First-principles data

crystal & symmetry & system & theory & remark & result & lab value \\
\hline
Ge3SSeTe & P3m1, #156 & (11-20) facet, 5.9 Å film & PBE0@PBE & - & calculated lowest direct bandgap 1.851 eV & - \\
Sr4MoWCr2O12 & I4/mmm & - & DFT (LDA) & not the ground state; doubtful: the cell and its end members may not have kept one structure & alloy formation enthalpy from the P4/mmm parent compounds Sr2MoCrO6 and Sr2WCrO6 -3.284 meV/atom & - \\
Hf2Zr2CN3 & R3m, #160 & (11-20) facet, 4.8 Å film & DFT-PBEsol & - & density of states N(E) averaged over approximately EF ± 0.2 eV 0.549 states/eV per atom & - \\
SnZrF6 & P2/c, #13 & two-dimensional (2D) nanosheet, 1 layer & PBE0@PBE & - & calculated E_gap 7.1 eV & - \\
gamma-AlH3 & - & (010) facet, 11.0 Å film & HSE06+D3(BJ) & - & calculated lowest direct bandgap 4.060 eV & bulk AlH3 (R-3c): optical gap = 3.72 eV (powder, UV-vis diffuse reflectance absorption edge) \\
Mg2Cu & Fddd, #70 & (010) facet, 6.7 Å film & DFT (r2SCAN) & doubtful & density of states N(E) averaged over approximately EF ± 0.2 eV 0.490 states/eV per atom & - \\
Sb2OTe2 & C2/m, #12 & - & PBE+D3(BJ) & - & avg. interlayer spacing 5.657 Å & - \\
Cu2ZnSnSTeSe2 & P1 & - & PET-OMat-S (machine-learned potential) & - & incompressibility 55 GPa & - \\
hexagonal Y2O2S & - & (11-20) facet, 3.8 Å film & DFT-PBEsol & - & ionisation energy 5.0 eV & - \\
2H-SnS2 & P-3m1, #164 & - & PBE0@PBE & - & calculated lowest direct bandgap 3.280 eV & smallest direct gap = 2.88 eV (CdI2 type (C6), direct transition, optical absorption) \\
PbHCl & P63/mmc & neutral F interstitial, 24-atom cell, from the pure elements & DFT-PBEsol & - & energy of formation -2.5 eV & - \\
InGa2Se3 & - & two-dimensional (2D) nanosheet & hybrid DFT (HSE06) & doubtful & ionisation energy 6.3 eV & - \\